First-principles data

calcium aluminum telluride (Ca3Al2Te6) in R3, No. 146 / r²SCAN / average volume per atom 38.4 Å3/atom
InAlO3 in R32 / GGA-PBEsol (remark: without LO-TO splitting) / highest-frequency Γ mode without LO–TO splitting 667 1/cm
K2NaP in F-43m / PET-OMat-S (machine-learned potential) / lowest ω_opt(Γ) (< 0 if imaginary) 89.98 1/cm
KLi2F3 in I4/mmm / evGW@r2SCAN / calculated lowest direct band-gap energy E_dir 13.09 eV
ordered NbSe1.75S0.25 in R3m, No. 160 / r2SCAN+D3(BJ)-ATM / heat of formation -1.03 eV/atom
V4Ni in C2/m, -3% biaxial strain in the (001) plane / MS-B86bl / DOS within ~0.2 eV of EF 1.268 states/eV per atom
LaOs2Al2B in P4/mmm / GGA-PBEsol / room-temperature resistivity 31.9 micro-ohm cm
strontium scandium tantalum oxide (Sr2ScTaO6) in P4/mmm, No. 123 / LAK / heat of formation -3.52 eV/atom
ordered In0.5Ga0.5As0.5P0.5 in R3m, No. 160 / PET-OMat-S (machine-learned potential) / maximum zone-centre phonon frequency ω_max of the modelled cell 353.7 1/cm / enthalpy of mixing ΔH_mix from the R-3m end members InGaP2 and InGaAs2 18.32 meV per atom
Sn4TiS4Se6 in P3m1, No. 156 / HSE06+D3(BJ) / calculated energy gap 1.10 eV
CdSn2I6 in C2/m / r2SCAN+rVV10 / cell parameter a 16.03 Å / unit-cell parameter b 4.384 Å / cell length c 10.36 Å / ρ_calc 5.221 g/cm³ / mean nearest-neighbor separation 3.079 Å / ∠(a, c) of the conventional cell 103.9 deg
lithium aluminum selenide (LiAlSe2) in P-4m2, No. 115 / rev-vdW-DF2 / calculated lowest direct band-gap energy E_dir 1.841 eV; vs observed: LiAlSe2 (Pna21): band gap 3.6 eV (powder, optical band gap)
ordered Sr0.25Ca0.75Ge in Cm, No. 8 / MACE-MPA-0 (machine-learned potential) / heat of formation -0.66 eV/atom
Ga3P2As in I-4m2, No. 119 / MACE-MPA-0 (machine-learned potential) / average volume per atom 21.8 Å3/atom
intermetallic CaTiPt2Sn in I-4m2, No. 119, on the lattice of CaTiPt2Al / r2SCAN+SOC / DOS within ~0.2 eV of EF 0.629 states/eV per atom
intermetallic La4Ni3PtBi4 in P-43m, No. 215 / mTASK / hole conductivity effective mass (directional harmonic mean) 0.085 m_0
Ta4TiC2N3 in P3m1, No. 156 / HSE / calculated energy gap 0.00 eV
GeAs2Te4 in R-3m, No. 166, +2.4% biaxial strain in the (0001) plane, other dimensions held / HSE / calculated lowest direct band-gap energy E_dir 0.514 eV
intermetallic Mg5Y3 in I4/mmm, No. 139, on the lattice of Mg5Sc3 / GGA-PBEsol / ρab (phonon-limited, 300 K) 53.39 micro-ohm cm / phonon-induced electrical resistivity in the c direction at room temperature 45.96 micro-ohm cm / electron-phonon mass enhancement parameter λ 0.356 / electron mean free path λ (300 K) 3.939 nm
SnPbGe3Si3 in Pm, No. 6, +2% biaxial strain in the (001) plane, other dimensions held / r²SCAN / mean nearest-neighbor separation 2.498 Å / minimum distance from Pb to its nearest neighbors 2.701 Å / maximum distance from Pb to its first-shell neighbors 2.855 Å
lutetium scandium boride (Lu3ScB8) in P6/mmm, No. 191 / HSE / average volume per atom 10.9 Å3/atom
ordered Ga0.75Al0.25P0.25As0.75 in Pmm2, No. 25 / GGA-PBEsol / average volume per atom 22.1 Å3/atom
intermetallic IrRu2 in I4/mmm, No. 139 / optB88-vdW / average volume per atom 14.1 Å3/atom
Be2ZnHgS4 in P-42m, -1% biaxial strain in the (001) plane / AK13 / ε∞ (isotropic average) 5.337 / orientationally averaged refractive index in the long-wavelength limit 2.310 / ne − no 0.082
Zr6In3CAs2 in Cm, No. 8 / DFT-LDA / heat of formation -0.72 eV/atom
intermetallic WFe2Ni in P4/mmm, No. 123, at 5 GPa / r²SCAN / average volume per atom 11.6 Å3/atom
indium gallium aluminum arsenide (InGa2Al3As6) in P3m1, No. 156 / r²SCAN (remark: without LO-TO splitting) / highest-frequency Γ mode without LO–TO splitting 382 1/cm
ZrRuZn in P-62m / HSE / DOS within ~0.2 eV of EF 0.592 states/eV per atom
intermetallic Zr2Ni2Sn in Cmmm, No. 65, +1.5% biaxial strain in the (010) plane, other dimensions held / HSE (remark: without LO-TO splitting) / highest-frequency Γ mode without LO–TO splitting 239 1/cm
BaAu2SnS2Se2 in C2, No. 5 / GGA-PBEsol / mean bond length between the Au site and its 5 nearest neighbours 2.773 Å
TaNO in C2/m, No. 12, -4.5% uniaxial strain along [001] / GGA-PBEsol / static relative permittivity 43.3
15R-SiC, -0.8% uniaxial strain along [11-20] / Tersoff (force field) / strain energy per atom 0.938 meV per atom / longitudinal stress in uniaxial tension (+) or compression (−) -3.621 GPa